Task: estimate the HSEsol result for wolfram (W) [Im-3m, no. 229] (under uniaxial strain of -1.5% in the [110] direction).
Answer: calculated bandgap energy 0.0 eV
Experiment gives unstrained W (Im-3m) a band gap of 0 eV (a metal, no gap).

Task: estimate the AM05 result for scheelite-type yttrium vanadate [I4<sub>1</sub>/a, no. 88] (P = 6 GPa).
Answer: calculated bandgap energy 2.9 eV
Measurements on YVO4 (I41/amd) at ambient pressure find a band gap of 3.8 eV.

Q: What does LDA give for ScCr5 [C2/m] (on the lattice of ScMo5) (remark: doubtful)?
A: The calculated bandgap energy is 0.0 eV.

Q: What does r²SCAN give for ilmenite-type manganese metagermanate [R-3, no. 148] ((0001) plane strained biaxially by -1%)?
A: The calculated bandgap energy is 2.1 eV.

Task: estimate the DD-r2SCANH result for ScCuBe<sub>2</sub>Te<sub>4</sub> [I-42m, no. 121].
Answer: calculated bandgap energy 1.9 eV

Q: What does PBEsol+D3 give for hexagonal GaInO<sub>3</sub> (+0.75% shear deformation between [1-100] and [0001])?
A: The calculated bandgap energy is 1.5 eV.
As measured, unstrained GaInO3 (β-Ga2O3 type, C2/m) has a band gap of 3.3 eV (approximate).

Task: estimate the revTPSS result for NbWMn2 [Fm-3m].
Answer: calculated bandgap energy 0.0 eV

Q: What does HSE12s+SOC give for PdSn6 [P4/mmm]?
A: The calculated bandgap energy is 0.0 eV.